Nb2TaRu3 (P4/mmm)
functional: vdW-DF-cx
electronic density of states near the Fermi level (within about 0.2 eV): 1.001 states/eV per atom

rock-salt CsF (Fm-3m)
functional: DFT (PBEsol)
K<sub>0</sub>: 26 GPa
experimental value: bulk modulus = 23.89 GPa (NaCl structure, 298 K, from single-crystal elastic constants)

rutile SnO2 (P42/mnm), -1% biaxial strain in the (001) plane
functional: PBEsol+D3
calculated VBM–CBM gap: 0.49 eV
experimental value: unstrained SnO2 (rutile, P42/mnm): band gap = 3.8 eV (powder, UV-vis-NIR diffuse reflectance)

trigonal TaWMo (P3m1, trigonal)
functional: optB88-vdW
volume: 16.6 Å³/atom

BeZnS2 (P-4m2), -3.6% uniaxial strain along [100]
functional: DFT (PBE)
calculated VBM–CBM gap: 2.73 eV

trigonal ScInAlN<sub>3</sub> (P3m1, trigonal), ε_[0001] = +1%, uniaxial
functional: HSE03
calculated minimum vertical band gap: 3.241 eV

cubic PtSn<sub>2</sub> (Fm-3m, cubic), constrained to the PtAl<sub>2</sub> lattice
functional: DFT (PBEsol)
resistivity ρ at 300 K: 13.1 uOhm cm

Nb2AlC MAX phase (P63/mmc), -3% biaxial strain in the (10-10) plane
functional: r2SCAN meta-GGA
volume: 14.0 Å³/atom

cubic TaWNb<sub>2</sub> (Fm-3m, cubic)
functional: r2SCAN meta-GGA
K<sub>0</sub>: 214 GPa

tetragonal Sr<sub>2</sub>ZnN<sub>2</sub> (I4/mmm, tetragonal)
functional: RPBE
electron band mass: 0.36 m_0

tetragonal Na<sub>2</sub>HgO<sub>2</sub> (I4/mmm, tetragonal), (001)-plane biaxial strain: -1.5%
functional: DFT (PBEsol)
calculated minimum vertical band gap: 1.764 eV

zinc-blende GaP (F-43m), -2.4% biaxial strain in the (001) plane
functional: PBEsol on HSE06 bands + SOC
300 K electron mobility averaged over x, y and z: 388.1 cm²/Vs
mean electron mobility in the plane of strain at 300 K: 316.7 cm²/Vs
μ<sub>e</sub> at 300 K (⊥ strained plane): 531.0 cm²/Vs
p-type carrier mobility at 300 K (orientational average): 434.7 cm²/Vs
300 K average hole mobility in the plane of the applied strain: 445.3 cm²/Vs
hole mobility perpendicular to the strained plane at 300 K: 413.6 cm²/Vs
experimental value: unstrained GaP (F-43m): hole mobility = 135 cm²/(V s) (295 K, Hall mobility); unstrained GaP (zincblende, F-43m): electron mobility = 150 cm²/(V s) (300 K, intrinsic)

monoclinic YIn<sub>2</sub>Cu<sub>3</sub>O<sub>6</sub> (C2/m, monoclinic)
functional: DFT (PBEsol)
heat of formation: -1.59 eV/atom

wurtzite CdS (P63mc)
functional: r2SCAN+D4
heat of formation: -0.83 eV/atom
experimental value: formation enthalpy = -144 kJ/mol (298 K)

scheelite-type BaMoO<sub>4</sub>, under an applied pressure of 12 GPa
functional: HSE06@PBE
calculated minimum vertical band gap: 5.790 eV
experimental value: BaMoO4 (scheelite, I41/a) at ambient pressure: optical gap = 4.3 eV (powder, solid-state synthesis at 900 C, crystallite size 154 nm, UV-Vis absorption)

PbSb2O6-type SrSb<sub>2</sub>O<sub>6</sub>
functional: GLLB-SC
remark: doubtful
hole effective mass (harmonic mean over directions): 5.103 m_0